According to HSE06, Cd₂MgS₆Zn₃ (P3m1) ((11-20) biaxial strain, ε = +1%) has a mean electron effective mass of 0.20 electron masses. At the r2SCAN level, hexagonal OZr ((0001) biaxial strain, ε = +0.5%) shows a volume of 13.0 Å³ per atom. Measurements on unstrained OZr (Fm-3m) find a volume of 12.33 Å³/atom (diffraction). According to mBEEF, AuLaSb (P6₃/mmc) (remark: doubtful: it includes the strain energy of another functional's geometry) has a formation energy of -1.17 eV per atom. At the vdW-DF3-opt1 level, Ti3Rh6SnPb2 (Immm) shows a calculated band gap of 0.00 eV. At the r2SCAN+rVV10 level, BaBiF₆ (R-3m) shows a density of states within about 0.2 eV of the Fermi level of 0.454 states/eV per atom. At the vdW-DF level, La₄PtSe₃ (Cmmm) shows a density of states within about 0.2 eV of the Fermi level of 0.745 states/eV per atom. At the PBEsol+D3(BJ) level, Cu₃KRb₂Sb₂ (R-3m) shows a calculated band gap of 1.21 eV. According to evGW@r2SCAN, 4H-SZn (P6₃mc) (+1% equibiaxial strain in (11-20), other strain components zero) has a calculated smallest direct gap of 3.857 eV and a median energy of the optical transitions of 8.089 eV. In experiments on unstrained SZn (4H, P63mc), the band gap is 3.85 eV. At the SevenNet-l3i5 (machine-learned potential) level, Cs₃KRb₂Te₆ (Imm2) (remark: doubtful: it relaxed to a cell whose proportions differ from the given one's by over 8%) shows a volume of 54.8 Å³ per atom. According to r2SCAN+rVV10, GeMnTe₄ (C2/m) has a formation energy of -0.18 eV per atom. According to PBEsol, zinc-blende MnTe ((111) biaxial strain, ε = +0.75%) has a density of states within about 0.2 eV of the Fermi level of 0.604 states/eV per atom, a mean Fermi velocity of 1.925 10⁵ m/s, a spin polarisation near the Fermi level of -59.17 %, a largest spin moment on one atom of 4.270 μB, a magnetocrystalline anisotropy (positive for an easy axis) of -0.021 meV/atom and a magnetocrystalline anisotropy per volume (positive for an easy axis) of -0.110 MJ/m³. In the lab, unstrained MnTe (NiAs type, P63/mmc) shows an ordered moment of 5 μB (for Mn). At the PBEsol level, Co₂InMn (Fm-3m) (with the lattice vectors of MnCo₂Al) shows a bulk modulus of 340 GPa. At the r2SCAN level, BaBiCdNa (F-43m) (remark: doubtful: two programs disagree under PBEsol) shows a volume of 34.0 Å³ per atom. At the LDA level, H₇SrTa (P2₁/m) (remark: doubtful: it includes the strain energy of another functional's geometry) shows a formation energy of -0.40 eV per atom. According to r2SCAN, CuO₆Ta₂ (Cmmm) has a formation energy of -2.53 eV per atom. At the HSE06 level, As₂Co₅Y₂ (P4/mmm) shows a net magnetic moment of 0.65 μB per atom. According to HSE06+BSE, C₈H₁₀P₂ (P2₁/c) (under an applied pressure of 2 GPa) has a binding energy of the lowest direct exciton of 1.632 eV and an energy of the lowest bright exciton of 2.909 eV. According to r2SCAN, Cd₂Ge₃O₈ (C2/m) (+1.2% strain applied along the [100] axis) has a mean electron effective mass of 0.26 electron masses. At the CHGNet 0.3.0 (machine-learned potential) level, CuKS₃U (Cmcm) (+1% strain applied along the [001] axis) shows a volume of 23.8 Å³ per atom. As measured, unstrained CuKS3U (Cmcm) has a volume of 23.66 Å³/atom (293 K, diffraction). According to HSE06, CaZnSiGeN4 (I-4) has a calculated smallest direct gap of 3.960 eV. According to rev-vdW-DF2, Ti2ZrSe5Te (P3m1) (+3% biaxial strain in the (0001) plane) has an energy relative to the unstrained cell of 13.23 meV/atom and a mean in-plane stress, positive in tension of 3.059 GPa. According to WC, AlTaTi (P6₃/mmc) has a volume of 16.4 Å³ per atom. According to r2SCAN+D3(BJ), F₆Re (R-3) (under an applied pressure of 2 GPa) has a lattice constant a of 4.835 Å, a lattice constant c of 13.03 Å, a density of 5.672 g/cm³, a mean distance to the nearest neighbour of 1.835 Å, a shortest distance from Re to its first shell of neighbours of 1.835 Å and a longest distance from Re to its first shell of neighbours of 1.835 Å. In experiments on F6Re (cubic, Im-3m) at ambient pressure, the density is 4.06 g/cm³ (crystalline solid). According to PBEsol, In2AsPS6 (Pmmn) has a volume of 23.2 Å³ per atom. At the DSH level, C₄H₁₀N₄S₂ (P2₁/c) shows a calculated smallest direct gap of 6.476 eV. According to PBEsol, Cr₃Fe₂Ni₂ (Imm2) (under an applied pressure of 15 GPa) (remark: doubtful) has a net magnetic moment of 0.16 μB per atom. At the B1WC level, HgMg₅S₄Se₂ (P3m1) ((11-20) biaxial strain, ε = -4.5%) shows a calculated smallest direct gap of 2.086 eV and a median energy of the optical transitions of 7.507 eV. According to r2SCAN, NaTe (Pbam) has a calculated band gap of 0.36 eV. At the LDA level, WTi2S6 (P-6m2) shows a volume of 17.7 Å³ per atom. According to mBEEF, LiO₂Y (P4/nmm) has a volume of 12.3 Å³ per atom. Experiment gives LiO2Y (P21/c) a volume of 12.87 Å³/atom (diffraction). At the HSE12s+SOC level, AgCa₂CuLa₂Pd₂ (Cm) (under an applied pressure of 0.5 GPa) shows a density of states within about 0.2 eV of the Fermi level of 0.574 states/eV per atom. At the r2SCAN+D3(BJ) level, TaPt2S3Se3 (Cm) (+2.4% biaxial strain in the (100) plane) shows a density of states within about 0.2 eV of the Fermi level of 0.499 states/eV per atom, an energy relative to the unstrained cell of 5.759 meV/atom and a mean in-plane stress, positive in tension of 1.785 GPa.